Formula, Space group, Case, Method, Remark, Result, measured
PbCdSe2, R-3m, -, DFT (PBE), -, "elastic stiffness constant C13 40.10 GPa; elastic stiffness constant C33 78.47 GPa; elastic stiffness constant C44 23.92 GPa; Poisson's ratio (Hill) 0.324; speed of sound (longitudinal, polycrystalline) 3.317 km/s; aggregate shear-wave velocity VS 1.694 km/s", -
SnPtS4, -, two-dimensional crystal, TPSS, -, ionization potential 6.22 eV, -
Ga3AlN4, Cm, biaxially strained by +3% in the (100) plane, DFT (PBE), -, calculated Eg (direct) 1.815 eV, "Ga3AlN4 (alloy, P63mc): band gap 3.95 eV (film, 106 nm, 300 K, spectroscopic ellipsometry)"
W2Mo2Se3Te5, P3m1, -, BLYP, doubtful: it includes the strain energy of another functional's geometry, formation energy -0.18 eV/atom, -
NiZnGa2, P-3m1, pressurized to 6 GPa, AM05, -, average volume per atom 14.6 Å³/atom, -
cuprite Cu2O, -, -, GW (G0W0 from LDA), -, calculated Eg (direct) 1.302 eV, "band gap 2.15 eV (cuprite, time-resolved two-photon photoemission)"
TiNbSi4, F222, under uniaxial strain of +0.75% in the [001] direction, SevenNet-l3i5 (machine-learned potential), -, "energy difference ΔE with respect to the unstrained lattice 0.790 meV/atom; uniaxial stress (+ tensile, − compressive) 2.311 GPa", -
rock salt AgCl, Fm-3m, -, PBE+D3(BJ), -, average volume per atom 20.9 Å³/atom, volume 21.33 Å³/atom (diffraction)
CuAlCl4, P-42c, +4.5% shear strain between [001] and [110], DFT (PBEsol), -, CBM effective mass 0.40 mₑ, -
HfNi6Ge3Si3, P-6m2, biaxially strained by -0.75% in the (0001) plane, DFT (PBEsol), -, a-axis length 4.929 Å; cell parameter along the c axis 7.691 Å; ρ 8.547 g/cm3; nearest-neighbor distance averaged over all atoms 2.404 Å; shortest center-to-vertex distance in the Si coordination polyhedron 2.366 Å; maximum distance from Si to its first-shell neighbors 2.630 Å, -
ZrTiN2, P4/mmm, -, MACE-MPA-0 (machine-learned potential), -, formation energy -1.68 eV/atom, -
shandite-type Co3InSnS2, -, biaxially strained by +3% in the (11-20) plane, PET-OMat-S (machine-learned potential), -, average volume per atom 16.4 Å³/atom, -
CoAgAl2, P4/mmm, -, DFT (PBEsol), -, formation energy -0.36 eV/atom, -
ZnSiO3, C2/m, biaxially strained by -2.4% in the (010) plane, vdW-DF2, -, average volume per atom 10.0 Å³/atom, unstrained ZnSiO3 (C2/c): volume 11.05 Å³/atom (diffraction)
rock-salt ZrN, Fm-3m, at 10 GPa, DFT (PBE), -, a-axis length 4.540 Å; ρ 7.470 g/cm3; nearest-neighbor distance averaged over all atoms 2.270 Å; mean distance d_avg of the 6 nearest atoms from the Zr site 2.270 Å, "ZrN (cubic, Fm-3m) at ambient pressure: density 7.3 g/cm³ (293 K); ZrN (fcc, Fm-3m) at ambient pressure: a = 4.578 Å"
Ga5AlP6, P3m1, "+1% uniaxial strain along [1-100], other dimensions held", HSE06@PBE, -, calculated Eg (direct) 2.032 eV, -
Ca2FeTaO6, P4/mmm, -, DFT (PBE), -, formation energy -2.53 eV/atom, -
Sr2TiSnO6, I4/m, biaxially strained by -3% in the (100) plane, DFT (PBEsol), -, calculated Eg (direct) 3.311 eV, -
beta′-TaRu, -, biaxially strained by -2% in the (001) plane, MACE-MPA-0 (machine-learned potential), -, average volume per atom 15.7 Å³/atom, unstrained TaRu (P4/mmm): volume 15.79 Å³/atom (diffraction)
HfZrO4, P21/c, -, DFT (PBEsol), -, energy relative to the I-4m2 phase 20.88 meV/atom, -
Li2AgAl, F-43m, fixed Li2AgIn cell, WC, -, N(E) within ~0.2 eV of EF 0.349 states/eV per atom; mean carrier speed at the Fermi energy 9.500 10⁵ m/s, -
Pb4SnTe5, I4/mmm, -, PET-OMAD-S (machine-learned potential), without LO-TO splitting, ω_max(Γ) 109 cm^-1, -
WO2, P63/mmc, -, PBE+D3(BJ), -, B0 110 GPa, -
NaMn2SnF9, C2/c, -, PBE+U, -, a-axis length 7.073 Å; b-axis length 13.29 Å; cell parameter along the c axis 7.747 Å; angle between the a and c axes of the conventional cell 92.40 degrees, -
LaIn3, Pm-3m, -, AM05, -, lowest ω_opt(Γ) (< 0 if imaginary) 71.52 cm^-1, -
MoReS4, P-6m2, -, PBE+D3(BJ), -, formation energy -0.70 eV/atom, -
Cr2WMoN4, Pmm2, -, DFT (PBE), -, N(E) within ~0.2 eV of EF 0.551 states/eV per atom; spin polarisation of the electronic states near the Fermi level 31.86 %; maximum atom-resolved spin moment 1.477 Bohr magnetons, -
GaAl3Sb4, R3m, biaxially strained by +0.75% in the (0001) plane, PET-OMat-S (machine-learned potential), -, energy difference ΔE with respect to the unstrained lattice 1.135 meV/atom; mean biaxial stress (tension positive) 0.793 GPa, -
Nb2W3, Fmmm, biaxially strained by +1.5% in the (001) plane, DFT (PBEsol), -, maximum distance from W to its first-shell neighbors 3.238 Å; (001) out-of-plane strain -1.488 %, -
WMoO6, Pmma, -, DFT (PBE), -, calculated Eg (direct) 0.199 eV, -
CdIn2SiO6, I4/m, -, DFT (r2SCAN), doubtful: it includes the strain energy of another functional's geometry, formation energy -1.69 eV/atom, -
GeSi7C8, P3m1, -, DFT (PBEsol), -, ρ 3.603 g/cm3; nearest-neighbor distance averaged over all atoms 1.891 Å; a-axis length 3.097 Å; cell parameter along the c axis 20.28 Å; mean distance d_avg of the 4 nearest atoms from the Ge site 1.940 Å, -